Computed values

When NbLa2MgO6 in R-3, no. 148 is calculated with HSE06, the calculated band gap is 0.0 eV.
When a (11-20) film of ScInAl (about 14 Å thick, with Ga for the outermost Al) is calculated with GGA-PBEsol, the calculated band gap is 0.0 eV.
We ran HSE06 on Ga5InMg6 (010) in C2/m, no. 12 (slab thickness = 12.9 Å) and found that its calculated band gap is 0.0 eV.
We ran PBEsol+SOC on Pd2V (100) in Immm, no. 71 (slab thickness = 4.0 Å) and found that its calculated band gap is 0.0 eV.
When a sheet of InAlTe3 in R3m (2 layers) is calculated with rVV10, the calculated band gap is 0.0 eV.
When Cu4Pt7 in P-1, no. 2 is calculated with r²SCAN, the calculated band gap is 0.0 eV.
When Pd5Rh (110) in P4/mmm, no. 123 (slab thickness = 3.9 Å) is calculated with HSE06, the calculated band gap is 0.0 eV.
We ran HSEsol on NiCr4V5 (110) in P4/mmm, no. 123 (slab thickness = 8.2 Å) and found that its calculated band gap is 0.0 eV.
When PtNp (010) in Cmcm, no. 63 (slab thickness = 5.1 Å) is calculated with PBEsol+SOC, the calculated band gap is 0.0 eV.
When NiCuSrP2 (100) in I-4m2, no. 119 (slab thickness = 12.0 Å) is calculated with HSE06, the calculated band gap is 0.0 eV.
When NiTiHf2 (110) in P4/mmm, no. 123 (slab thickness = 6.6 Å) is calculated with LDA, the calculated band gap is 0.0 eV.
When the (001) surface of La2Sb in Pnma (10.5 Å film) is calculated with HSE12, the calculated band gap is 0.0 eV. As measured, bulk La2Sb (I4/mmm) has a band gap of 0 eV (a metal, no gap).